Simulation summary

At the DFT-r2SCAN level, a (010)-oriented Sc3Sb2Se surface [Immm, no. 71] shows a surface energy γ of 0.54 J m⁻². At the DFT-r2SCAN level, a (001)-oriented TlBa2NbO6 surface [C2/m, no. 12] (remark: may be polar) shows a surface energy γ of 1.18 J m⁻². At the strained cells' levels (r²SCAN, without spin-orbit coupling) level, Mg2SnGeN4 [Pmn21] shows a CBM deformation potential E_def of 3.6 eV. At the DFT-r2SCAN level, CoSn [P6/mmm, no. 191] shows a cell volume per atom of 17.1 A^3/atom. At the the Boltzmann equation for a metal (on r²SCAN's electron-phonon coupling, with PBEsol's spin-orbit correction) level, YSn2 [Cmcm, no. 63] (spin-orbit: if heavy) shows a r2SCAN electron-phonon resistivity at 300 K, SOC-corrected where applicable of 22.32 μΩ-cm, a phonon-limited resistivity along the most conductive direction at 300 K of 16.06 μΩ-cm, a ρ_max/ρ_min over crystal directions of 2.06, an electronic mean free path ℓ at T = 300 K from r²SCAN, with any spin–orbit coupling correction included of 7.8 nm, an electron transport relaxation time τ_tr at 300 K (Drude model, r2SCAN, incl. any SOC correction) of 9.1 fs and a r2SCAN resistivity of a square wire of width 8 nm at 300 K, including any spin-orbit correction of 30.4 μΩ-cm. According to DFT-HSE06, AgScSe2 [P-3m1] has a highest Γ-point phonon frequency without LO–TO splitting (HSE06) of 276 1/cm, a HSE06-calculated scattering efficiency S of the strongest Raman band above 50 cm⁻¹ of 1673.1 10⁻⁹ per cm and steradian, a total Raman dS/dΩ (HSE06, non-LO modes with ω > 50 cm⁻¹) of 2694.1 10⁻⁹ per cm and steradian, a fraction of the total integrated Raman intensity in the strongest peak (HSE06) of 62 % and a frequency of the highest-intensity Raman-active mode at the HSE06 level of 177 1/cm. At the r²SCAN+rVV10 level, BaBiO(BO3) [Pnma] shows a magnetic moment of 0.00 μB/atom. According to DFT-r2SCAN, CuInSiTe4 [I-4, no. 82] has a density ρ of 5.37 g/cm³, an E_hull (compound itself excluded from the hull) of 9 meV/atom and an E_coh of 3.11 eV atom⁻¹. According to PBEsol with the coupling to phonons, Sc3Ni4As4 [Immm, no. 71] has a Sommerfeld constant γ of 10.56 mJ/(mol K²). At the DFT-r2SCAN level, the (11-20) surface of Ti3Co4Cu [R-3m] shows a WF of 4.38 eV. At the DFT-r2SCAN level, Y2BeAlBO7 [P21, no. 4] shows an electronic part of the relative permittivity at the r²SCAN level of 3.38. According to a model fitted to full electron-phonon transport (PBEsol, on bands fitted to HSE06's, with spin-orbit coupling), defect chalcopyrite cadmium indium selenide [I-4, no. 82] has an optimal orientation-averaged p-type S²σ from a model fitted to full e-ph matrix elements of 6.0 μW/(cm K²). At the DFT-HSE06 level, K2NaInSb2 [Cmce] shows a lattice contribution to the thermal conductivity at 300 K, maximum over all directions (Boltzmann transport, HSE06) of 1.49 W/mK. According to DFT-r2SCAN, the (-311) surface of Hf7ZrO16 [P-1] has a surface energy γ of 1.45 J m⁻². As measured, GaSb0.5As0.5 (alloy, F-43m) has a band gap of 0.81 eV. According to HSEsol, ordered GaSb0.5As0.5 [I-42d, no. 122] has a calculated smallest valence-to-conduction band separation at the same k-point of 1.08 eV, a calculated band-gap energy (incl. SOC) of 0.91 eV, a density ρ of 5.58 g/cm³ and an E_hull (compound itself excluded from the hull) of 17 meV/atom. According to r²SCAN+rVV10, CuZn2GaTe4 [I-42m, no. 121] (remark: without LO-TO splitting) has a highest-frequency Γ mode without LO–TO splitting of 205 1/cm. According to DFT-r2SCAN, SrMg5Sn2 [Immm] has a magnetic moment of 0.00 μB/atom. At the DFT-HSE06 level, Zn3Al2Te6 [C2, no. 5] shows a calculated smallest valence-to-conduction band separation at the same k-point of 2.28 eV and a calculated band-gap energy (incl. SOC) of 2.02 eV. According to r²SCAN+rVV10, Y2HfS5 [Pnma] has a magnetic moment of 0.00 μB/atom. In the lab, WSe2 (P63/mmc) shows a thermal conductivity of 2.2 W/(m K) (along c, 295 K, time-domain thermoreflectance). At the r²SCAN+rVV10 level, 2H-tungsten diselenide (temperature: 300) shows a κ_L along c at 300 K (r2SCAN-BTE) of 2.73 W/mK. According to Boltzmann equation in the hybrid HSE06, Mo3Zn3N [Fd-3m, no. 227] has a relative coherence contribution to the lattice thermal conductivity at 300 K (BTE, HSE06) of 5.32 % and an avg. phonon linewidth/frequency (300 K, BTE, HSE06) of 0.42 %. According to DFT-HSE06, AsIO5 [C2/c, no. 15] has a cell volume per atom of 11.8 A^3/atom. At the DFT-r2SCAN level, ordered W0.5Mo0.5 [Fd-3m, no. 227] shows a cell volume per atom of 15.8 A^3/atom. At the G0W0@r²SCAN level, L10 titanium aluminide (start: r²SCAN) shows a G0W0 electron lifetime at 2 eV of 4.1 fs, an inelastic mean free path (IMFP) of 2 eV electrons from G₀W₀ of 1.6 nm, a G0W0 quasiparticle lifetime of holes 2 eV below the Fermi level of 4.1 fs, an inelastic mean free path (IMFP) of 2 eV holes from G₀W₀ of 2.0 nm and an inelastic mean free path (IMFP) of 5 eV electrons from G₀W₀ of 0.7 nm.